Compound & Space group & Case & Method & Remark & Result & lab value \\
\hline
(11-20)-oriented ClCsO$_3$ surface & R3m & 12.7 Å film & HSE06@PBE & - & theoretical minimum direct energy gap 6.892 eV & - \\
Al$_3$Ni$_2$Rh & P4/mmm & lithium substituting for nickel (LiNi), 1 in 8 & r2SCAN & - & substitution energy E$_{sub}$ 0.94 eV & - \\
SiTi$_2$ & P31m & - & HSE06 & - & DOS within ~0.4 eV of E$_F$ 0.433 states/eV per atom & - \\
Cu2SnTe3 & Cm & I substituting for Te (next to 3 Cu and 1 Sn), 1 in 15 & mBEEF & doubtful: it includes the strain energy of another functional's geometry & substitution energy E$_{sub}$ 0.43 eV & - \\
CuMnSe$_4$Sn & Imma & neutral vacancy on the manganese sublattice (VMn), 28-atom cell & PBEsol & - & DOS within ~0.4 eV of E$_F$ 0.477 states/eV per atom; near-E$_F$ spin polarization -1.87 %; total spin moment m$_s$ of the cell 8.559 Bohr magnetons; max. atomic spin moment m$_s$ 3.214 Bohr magnetons & - \\
(10-10)-oriented AuCuPd$_6$Sn$_4$ surface & P-3m1 & 7.8 Å film & HSE06 & doubtful: it includes the strain energy of another functional's geometry & γ$_{surf}$ 1.13 J/m^2 & - \\
(010)-oriented O$_3$SiZn surface & Pnc2 & 14.4 Å film & HSE06 & - & average nearest-neighbour interatomic distance 1.767 angstrom; geometric slab thickness excluding atomic radii 14.20 angstrom; minimum nearest-neighbour distance 1.597 angstrom & - \\
(110)-oriented Br$_2$Cl$_4$Cs$_2$Zr surface & C2/m & 12.7 Å film & HSE06 & - & electron affinity 2.32 eV & - \\
(11-20)-oriented Hg$_3$Te$_4$Zn surface & R3m & 4.5 Å film & PBEsol+D3 & - & VBM depth below vacuum 5.17 eV & - \\
MgPb$_6$S$_7$ & C2/m & - & LAK & - & theoretical minimum direct energy gap 1.505 eV & - \\
(010)-oriented Ge$_3$NiPt$_5$ surface & Amm2 & 17.3 Å film & r2SCAN+rVV10 & - & DOS within ~0.2 eV of E$_F$ 0.269 states/eV per atom & - \\
InSiTe3 & C2/m & sheet, 2 layers & r2SCAN+D3(BJ) & - & electron affinity 4.49 eV & - \\
Cu$_2$Pt & P-3m1 & - & PBEsol & - & theoretical band-gap energy 0.00 eV & - \\
CaCu2Zn9 & P6/mmm & neutral Cu interstitial, 36-atom cell & LDA & - & DOS within ~0.4 eV of E$_F$ 0.248 states/eV per atom & - \\
Ca2PbBr6 & C2/m & sheet, 1 layer & r2SCAN+D3(BJ) & doubtful & harmonic average of the effective mass of holes over crystal directions 1.743 m_e & - \\
Sr2Pd5Au5 & Pmmm & Na substituting for Sr (next to 6 Au and 12 Pd), 1 in 4 & r2SCAN & - & lattice parameter a 4.492 angstrom; lattice parameter b 5.498 angstrom; lattice parameter c 9.572 angstrom; mean dopant-site bond length (CN = 18) 3.398 angstrom; relative change in volume per atom -1.185 % & - \\
GaO$_3$Sc & R-3 & - & PBEsol & - & average high-frequency dielectric constant 4.560; direction-averaged n(0) 2.135; extraordinary minus ordinary refractive index -0.177 & - \\
spinel MgSc$_2$Se$_4$ & Fd-3m & neutral vacancy on the scandium sublattice (VSc), 28-atom cell & r2SCAN & doubtful: the cell, or its vacuum, may be too small for this result & average outward displacement of the defect's nearest neighbors 0.186 angstrom; greatest distance moved by any host atom 0.802 angstrom & - \\
Mg$_6$O$_8$Sn & Fm-3m & copper substituting for magnesium (CuMg), 1 in 24 & r2SCAN+rVV10 & - & total spin moment m$_s$ of the cell 1 Bohr magnetons; max. atomic spin moment m$_s$ 0.694 Bohr magnetons & - \\
CaPd$_3$S$_4$ & Pm-3n & phosphorus substituting for sulfur (PS), 1 in 16 & r2SCAN+rVV10 & - & total spin moment m$_s$ of the cell 0.926 Bohr magnetons; max. atomic spin moment m$_s$ 0.350 Bohr magnetons & - \\
(11-20)-oriented AuC$_2$Nb$_4$Si surface & P-6m2 & 7.9 Å film & r2SCAN & - & γ$_{surf}$ 2.39 J/m^2 & - \\
S$_4$SbV & C2/m & - & HSE03 & - & theoretical band-gap energy 0.00 eV & - \\
As$_2$BaNiV & I-4m2 & - & MACE-MPA-0 (machine-learned potential) & - & wavenumber of the lowest-lying optical phonon at the Brillouin zone centre (negative if imaginary) 83.03 cm-1 & - \\
Al$_6$Nb$_3$Pt$_2$W & R3m & - & PBEsol & - & DOS within ~0.4 eV of E$_F$ 0.406 states/eV per atom; modulus of rigidity (Hill average) 119.8 GPa; aggregate Young's modulus Y (VRH) 296.2 GPa; highest Gamma-point phonon wavenumber of the calculated cell 560.7 cm-1; enthalpy of mixing ΔH$_{mix}$ from the R-3m end members W$_2$PtAl$_3$ and Nb$_2$PtAl$_3$ -16.74 meV per atom; ν (Hill average) 0.236 & - \\
CuIn$_2$NiPd & P3m1 & silver substituting for palladium (AgPd) (next to 4 Cu, 4 In and 3 Ni), 16.7% Ag & PBEsol & - & DOS within ~0.4 eV of E$_F$ 0.479 states/eV per atom & - \\
wurtzite SeZn & P6$_3$mc & zirconium substituting for zinc (ZrZn), 1 in 24 & r2SCAN & - & lattice parameter a 4.025 angstrom; lattice parameter c 6.596 angstrom; mean dopant-site bond length (CN = 4) 2.650 angstrom; relative change in volume per atom 1.686 % & - \\
(100)-oriented Br$_6$Na$_3$V surface & C2 & 10.1 Å film & r2SCAN & - & average nearest-neighbour interatomic distance 2.639 angstrom; minimum nearest-neighbour distance 2.433 angstrom & - \\
(110)-oriented CsCl-type AlY surface & - & 12.6 Å film & HSE06 & - & DOS within ~0.2 eV of E$_F$ 0.333 states/eV per atom & - \\
ScNi & Pm-3m & - & LDA & - & ΔE$_f$ -0.53 eV atom⁻¹ & formation enthalpy -89.4 kJ/mol (powder, direct synthesis calorimetry) \\
(11-20)-oriented Al$_2$Ga$_3$P$_2$Sb$_3$ surface & R3m & 4.1 Å film & r2SCAN & - & electron affinity 3.64 eV & - \\
AsTa & I4$_1$md & cadmium substituting for tantalum (CdTa), 1 in 18 & MS0 & doubtful: it includes the strain energy of another functional's geometry & substitution energy E$_{sub}$ 3.40 eV & - \\
S$_3$TiV & P2$_1$/m & antimony substituting for sulfur (Sb$_\text{S}$) (4-fold site), 1 in 18 & HISS & doubtful: the cells may be in different spin or electronic states, so their differences needn't come from the stated change & DOS within ~0.4 eV of E$_F$ 0.330 states/eV per atom & - \\